With r2SCAN+SOC, we obtain for La5YAu4In2 in I4mm a ΔEf of -0.79 eV per atom.
Calculations on Fe2CoPt2Ni in P4mm with HSE06 (remark: doubtful: the cell isn't fully relaxed) yield a theoretical energy gap of 0.00 eV.
With MS2, we obtain for ordered BaS0.5Se0.5 in P4/mmm a mean atomic volume of 34.6 Å^3/atom.
With HSE06, we obtain for ordered In0.5Al0.5P0.25Sb0.25As0.5 in Pm a theoretical energy gap of 1.30 eV.
Calculations on B3 beryllium selenide (external pressure of 10 GPa) with PBEsol+D3(BJ) (remark: without LO-TO splitting) yield a highest Γ-point phonon frequency of 605 cm⁻¹. In the lab, BeSe (F-43m) shows a highest zone-centre phonon of 501 cm⁻¹ (film, Raman scattering).
With LDA, we obtain for SbSeCl in C2/m a theoretical smallest direct gap of 1.233 eV.
Calculations on ordered Hf0.5Zr0.5B2 in P6/mmm (cell parameters taken from HfTaB4) with TM yield a theoretical energy gap of 0.00 eV.
With LDA, we obtain for HfMnIrRh in F-43m a mean density of states in a window of roughly ±0.2 eV centred on EF of 0.391 states/eV per atom, an average Fermi velocity of 3.584 10⁵ m/s, a spin polarization near the Fermi level of -37.08 % and a maximum spin magnetic moment on a single atom of 3.633 Bohr magnetons.
Calculations on ordered BaPdSi0.5Ge2.5 in Amm2 (+2.4% [010]/[100] shear strain) with r2SCAN (remark: without LO-TO splitting) yield a highest Γ-point phonon frequency of 268 cm⁻¹.
With HSE06, we obtain for Li3Ga in Fm-3m (biaxially strained by -3.6% in the (110) plane) a lowest Γ-point phonon frequency excluding acoustic modes (imaginary reported as negative) of 211.7 cm⁻¹.
With r2SCAN, we obtain for Zn4InGaO7 in P6_3/mmc (biaxially strained by +2.4% in the (0001) plane) an E_strain of 10.95 meV atom⁻¹ and an average in-plane stress (σxx + σyy)/2 (tensile > 0) of 5.972 GPa.
With r2SCAN, we obtain for MnCo2Sn3 in Cmmm (biaxially strained by +2% in the (100) plane) (remark: doubtful: the cells may be in different spin or electronic states, so their differences needn't come from the stated change) an E_strain of 1.547 meV atom⁻¹ and an average in-plane stress (σxx + σyy)/2 (tensile > 0) of 0.312 GPa.
Calculations on Al4PAs2Sb in I-4 with PBEsol0 yield a theoretical energy gap of 2.28 eV.
Calculations on CuAlSn2O6 in R3 with SevenNet-0 (machine-learned potential) (remark: without LO-TO splitting) yield a highest Γ-point phonon frequency of 627 cm⁻¹.
With r2SCAN, we obtain for NaLa2TaO6 in P2_1/c (under uniaxial strain of +1% in the [100] direction) a mean atomic volume of 13.9 Å^3/atom.
Calculations on Sn4S3O3 in Cm with HSE06 yield a theoretical energy gap of 1.43 eV.